Simulation summary

formula & space group & case & measured & functional & remark & theoretical band gap [eV] \\
\hline
Li2Te2O5 & #15 & - & - & HSE06 & - & 3.8 \\
erbium chloride (ErCl3) & #155 & - & - & HSE06 & 4f levels left out & 5.7 \\
lanthanum aluminum chloride (La3AlCl3) & #221 & no spin & - & r²SCAN & - & 0.0 \\
mercury manganese telluride (Hg4MnTe5) & #82 & - & - & HSE06 & - & 0.7 \\
intermetallic CaPt2Pb & #194 & - & - & r²SCAN+rVV10 & - & 0.0 \\
ordered RbAlSe1.5S0.5 & #5 & - & - & HSEsol & - & 3.1 \\
lutetium bismuth oxide (LuBiO3) & #62 & - & - & DD-RSH-CAM with spin-orbit coupling & - & 4.1 \\
Rb3AlP2 & Ibam & - & - & HSE06 & - & 1.2 \\
LuHfAs2 & P-4m2 & - & - & r²SCAN & - & 0.0 \\
intermetallic SmMgIn & #189 & - & - & r²SCAN & 4f levels left out & 0.0 \\
CdTl3SbO5 & #2 & - & - & r²SCAN+rVV10 & - & 1.7 \\
SiH2Br2 & #43 & - & - & HSE06 & - & 5.8 \\
CdCaClF3 & #160 & - & - & HSE06 & - & 5.5 \\
rubidium barium copper carbide (RbBaCuC4) & #107 & - & - & HSE06 & - & 3.4 \\
Li3B5O9 & P212121 & - & - & r²SCAN & - & 6.0 \\
RhSbTe3 & #62 & - & - & PBE & - & 0.1 \\
Pb2OIF & Cmme & - & - & r²SCAN & - & 2.6 \\
lanthanum ruthenium cadmium hydride (LaRuCdH6) & #216 & - & - & r²SCAN & - & 0.0 \\
sodium niobium oxide (NaNbO3) & #155 & - & NaNbO3 (Pbcm): band gap = 3.4 eV (approximate typical value) & r²SCAN & - & 2.6 \\
MgCa2BaSi2O8 & #147 & - & - & HSE06 & - & 6.9 \\
ZrIrSn & P-62m & - & - & r²SCAN & - & 0.0 \\
LiAs2F7 & #8 & - & - & HSE06 & - & 6.4 \\
barium hafnium selenide (BaHfSe3) & #62 & - & - & HSE06 & - & 1.1 \\
iridium vanadium oxide (IrVO4) & #63 & - & - & r²SCAN+U & - & 0.7 \\
KSbS2 & #9 & - & KSbS2 (C2/c): band gap = 1.67 eV (polycrystal, 300 K, database entry flagged as not calculated) & HSE06+D3 & - & 2.3 \\
nickel vanadium oxide (Ni3V2O8) & #166 & - & Ni3V2O8 (Kagome staircase, commensurate antiferromagnetic state, Cmce): band gap = 2.35 eV (single crystal, 1.6 K, optical absorption) & HSE06 & - & 3.6 \\
NaGeCl3 & #19 & - & - & r²SCAN+rVV10 & - & 4.0 \\
strontium cadmium bromide (Sr3CdBr8) & #166 & - & - & HSE06 & - & 3.8 \\
P2O2F4 & #1 & - & - & HSE06 & - & 6.7 \\
KB2F7 & #166 & - & - & PBE0 & - & 10.6 \\
NaHoO2 & R-3m & - & - & HSE06 & 4f levels left out & 6.0 \\
Ti6CoSb & Pm-3 & - & - & r²SCAN & - & 0.0 \\